Ba₂PdH₄ (010) surface [Pnma] by HSE06, as a correction to r2SCAN+rVV10 → ionisation energy by HSE06 3.74 eV, electron affinity by HSE06 1.38 eV
PtAsSe (100) surface [Pbcn] by HSE06, as a correction to r2SCAN+rVV10 → ionisation energy by HSE06 5.82 eV, electron affinity by HSE06 4.06 eV
ZnAl₂Te₄ (100) surface [I4̄] by HSE06, as a correction to r2SCAN+rVV10 (remark: about 0.4 eV less on a face of like energy) → ionisation energy by HSE06 6.26 eV, electron affinity by HSE06 at the most stable face 3.97 eV
chalcopyrite CuInSe₂ (110) surface by HSE06, as a correction to r2SCAN+rVV10 → ionisation energy by HSE06 5.58 eV, electron affinity by HSE06 4.65 eV [observed: CuInSe2 (chalcopyrite, I-42d): electron affinity 4.58 eV (300 K); CuInSe2 (I-42d): ionisation energy 5.65 eV (single crystal, (011) face, photoelectron spectroscopy)]
K₂(BF₄)F₂ (010) surface [Cm] by HSE06, as a correction to r2SCAN+rVV10 → ionisation energy by HSE06 9.72 eV, electron affinity by HSE06 at the most stable face 5.06 eV
Cs₂Ni(NO₃)₄ (001) surface [P1̄] by HSE06, as a correction to r2SCAN+rVV10 (remark: about 0.6 eV less on a face of like energy) → ionisation energy by HSE06 7.37 eV, electron affinity by HSE06 at the most stable face 2.42 eV
HgGa4As4Se [R3m], (11-20) surface by HSE06, as a correction to r2SCAN+rVV10 → ionisation energy by HSE06 5.32 eV, electron affinity by HSE06 at the most stable face 4.18 eV
MgTe₂O₅ (001) surface [Pbcn] by HSE06, as a correction to r2SCAN → ionisation energy by HSE06 5.07 eV, electron affinity by HSE06 1.70 eV
NaGa(SO₄)₂ (001) surface [C2/m] by HSE06, as a correction to r2SCAN+rVV10 → ionisation energy by HSE06 7.07 eV, electron affinity by HSE06 0.41 eV
Cu₂BeSiS₄ (110) surface [I4̄] by HSE06, as a correction to r2SCAN+rVV10 (remark: a learned potential puts a cut that couldn't be used 0.14 J/m² lower) → ionisation energy by HSE06 6.10 eV, electron affinity by HSE06 3.11 eV
ZnGaPS (112̄0) surface [R3m] by HSE06, as a correction to r2SCAN+rVV10 → ionisation energy by HSE06 6.02 eV, electron affinity by HSE06 at the most stable face 3.23 eV
MgIn₂GeN₄ (010) surface [Pc] by HSE06, as a correction to r2SCAN+rVV10 → ionisation energy by HSE06 5.74 eV, electron affinity by HSE06 at the most stable face 3.43 eV
BiInTe (001) surface [Pnma] by HSE06, as a correction to r2SCAN+rVV10 → ionisation energy by HSE06 5.13 eV, electron affinity by HSE06 at the most stable face 4.17 eV
MgMnF5 [P-1], (011) surface by HSE06, as a correction to r2SCAN+rVV10 → ionisation energy by HSE06 9.06 eV, electron affinity by HSE06 at the most stable face 5.35 eV
PbZrO₃ (100) surface [Amm2] by HSE06, as a correction to r2SCAN+rVV10 → ionisation energy by HSE06 5.58 eV, electron affinity by HSE06 at the most stable face 1.90 eV
GaAs (110) surface by HSE06, as a correction to r2SCAN+rVV10 → ionisation energy by HSE06 5.27 eV, electron affinity by HSE06 3.66 eV [observed: ionisation energy 5.47 eV ((110) face, 300 K, photoelectric threshold), electron affinity 4.07 eV (single crystal, (110) face, photoelectric threshold minus gap)]
AgIn₃As₂Se₂ (001) surface [P4̄m2] by HSE06, as a correction to r2SCAN+rVV10 → ionisation energy by HSE06 5.49 eV, electron affinity by HSE06 at the most stable face 4.88 eV
LiCuSe2 [P21/c], (010) surface by HSE06, as a correction to r2SCAN+rVV10 (remark: about 0.8 eV more on a face of like energy) → ionisation energy by HSE06 4.78 eV, electron affinity by HSE06 at the most stable face 3.63 eV
LuTiO₃Br (001) surface [C2/m], atoms: as cut, against: SiC by HSE06, as a correction to r2SCAN → ionisation energy by HSE06 7.59 eV, electron affinity by HSE06 3.36 eV
Sc2Ge2O7 [Fd-3m], (100) surface by HSE06, as a correction to r2SCAN+rVV10 (remark: a learned potential puts a cut that couldn't be used 0.37 J/m² lower) → ionisation energy by HSE06 8.65 eV, electron affinity by HSE06 3.02 eV
CdZnSb₂ (001) surface [P2₁2₁2₁] by HSE06, as a correction to r2SCAN+rVV10 (remark: about 0.3 eV less on a face of like energy) → ionisation energy by HSE06 4.41 eV, electron affinity by HSE06 3.94 eV
NbO₂F (010) surface [Cc] by HSE06, as a correction to r2SCAN+rVV10 (remark: a learned potential puts a cut that couldn't be used 0.06 J/m² lower) → ionisation energy by HSE06 9.45 eV, electron affinity by HSE06 5.41 eV
Cd4TeSe2S [I-42m], (110) surface by HSE06, as a correction to r2SCAN+rVV10 → ionisation energy by HSE06 6.15 eV, electron affinity by HSE06 at the most stable face 4.59 eV
BaCdOTe [P63mc], (10-10) surface by HSE06, as a correction to r2SCAN+rVV10 → ionisation energy by HSE06 4.95 eV, electron affinity by HSE06 2.30 eV